We ran DFT-PBEsol on AsCd₂Cl [P6̄m2, No. 187] and found that its ΔE_f is -0.25 eV atom⁻¹.
When CoAl3 [P4/mmm] is calculated with DFT-r2SCAN, the density of electronic states g(E) within roughly 0.2 eV on either side of the Fermi level is 0.396 states/eV per atom and the Fermi velocity averaged over the Fermi surface is 6.268 10⁵ m/s.
We ran DFT-PBEsol on HgMnSSe [R3m, No. 160] (using the CdMnSSe cell parameters) and found that its nearest-neighbor distance averaged over all atoms is 2.588 Å and its average distance from the Hg site to its 6 nearest neighbors is 2.894 Å.
When As₂Cl₂SnV [P2/m, No. 10] (pressurized to 1 GPa) is calculated with rVV10, the density of electronic states g(E) within roughly 0.2 eV on either side of the Fermi level is 0.550 states/eV per atom, the spin polarisation near the Fermi level is 40.16 % and the maximum site-projected spin moment is 0.789 Bohr magnetons.
We ran DFT-PBE on cubic lead titanate and found that its cell volume per atom is 12.5 Å³ per atom. In experiments on PbTiO3 (P4mm), the volume is 12.62 Å³/atom (298 K, diffraction).
We ran DFT-PBE on ordered Ge₀.₇₅Si₀.₂₅ [P4̄m2, No. 115] (+2% axial strain in the [001] direction) (remark: without LO-TO splitting) and found that its highest optical phonon frequency at Γ is 379 cm-1.
When TiTa4VC4 [C2/m] is calculated with DFT-PBEsol, the shortest bond length from Ti to its first coordination sphere is 2.164 Å and the maximum first-shell Ti–neighbour separation r_max is 2.167 Å.
When LaNi₃ [R3̄m, No. 166] (+2% axial strain in the [11̄00] direction) is calculated with PET-OMat-S (machine-learned potential), the E_strain is 1.886 meV atom⁻¹ and the σ (uniaxial, tension positive) is 1.997 GPa.
We ran DFT-r2SCAN on HfNb₃O₃Se₅ [Pmm2, No. 25] and found that its density of electronic states g(E) within roughly 0.4 eV on either side of the Fermi level is 0.294 states/eV per atom.
We ran DFT-PBE on CEr₆Mn₂₃ [Fm3̄m, No. 225] and found that its cell volume per atom is 14.4 Å³ per atom.
We ran HSE06@PBE on ordered Sn₀.₂₅Ge₀.₂₅Si₀.₅O₂ [P1, No. 1] (-0.75% axial strain in the [001] direction) and found that its calculated E_g is 5.29 eV.
We ran PBE+D4 on ordered Mg₀.₂₅Cd₀.₂₅Zn₀.₅O [Amm2, No. 38] (+0.75% axial strain in the [010] direction) and found that its CBM effective mass is 0.17 m_e.
We ran MACE-MPA-0 (machine-learned potential) on L21 Co₂MnSi and found that its wavenumber of the lowest-lying optical phonon at the Brillouin zone centre (negative if imaginary) is 230.1 cm-1.
When BaO₉Si₃Ti [P6̄c2, No. 188] is calculated with DFT-PBEsol, the cell volume per atom is 13.5 Å³ per atom. Measurements on it find a volume of 13.31 Å³/atom (diffraction).
We ran r²SCAN+rVV10 on CrMo₃S₄Se₄ [P3m1, No. 156] (remark: doubtful: it includes the strain energy of another functional's geometry) and found that its ΔE_f is -0.80 eV atom⁻¹.
We ran DFT-PBE on CuCrAsBr [R3m] and found that its maximum site-projected spin moment is 3.062 Bohr magnetons.
We ran r²SCAN+rVV10 on La2FeAlO6 [R-3] and found that its density of electronic states g(E) within roughly 0.2 eV on either side of the Fermi level is 0.765 states/eV per atom, its spin polarisation near the Fermi level is -43.81 % and its maximum site-projected spin moment is 2.281 Bohr magnetons.
We ran DFT-PBE on rutile vanadium dioxide (+2.4% (001) biaxial strain) and found that its net magnetic moment μ is 0.33 μB/atom.
When ordered Sn₀.₁Ge₀.₇Si₀.₂ [R3m, No. 160] is calculated with DFT-r2SCAN, the ΔE_f is 0.05 eV atom⁻¹.
When AlGa₅P₃Sb₃ [P3m1, No. 156] is calculated with MACE-MPA-0 (machine-learned potential), the ΔE_f is -0.25 eV atom⁻¹.
When silica [P6₃22, No. 182] (pressurized to 8 GPa) is calculated with DFT-PBE (remark: doubtful), the wavenumber of the lowest-lying optical phonon at the Brillouin zone centre (negative if imaginary) is -83.63 cm-1.
We ran HSE06@PBE on B₂NP [P6̄m2, No. 187] (pressurized to 6 GPa) and found that its calculated min. direct gap is 0.623 eV.
We ran DFT-PBE on Fe2Co2PtNi3 [Pmm2] (-1.6% uniaxial strain along [100]) and found that its a is 3.572 Å, its b-axis lattice constant is 3.656 Å, its c-axis lattice parameter is 7.222 Å, its density is 10.58 g/cm³, its nearest-neighbor distance averaged over all atoms is 2.503 Å and its shortest bond length from Pt to its first coordination sphere is 2.556 Å.
When Cl₈ScV [P2, No. 3] (using the ScNbCl₈ cell parameters) is calculated with PBE+D3(BJ) (remark: doubtful), the harmonic mean of the directional hole effective masses is 2.259 m_e.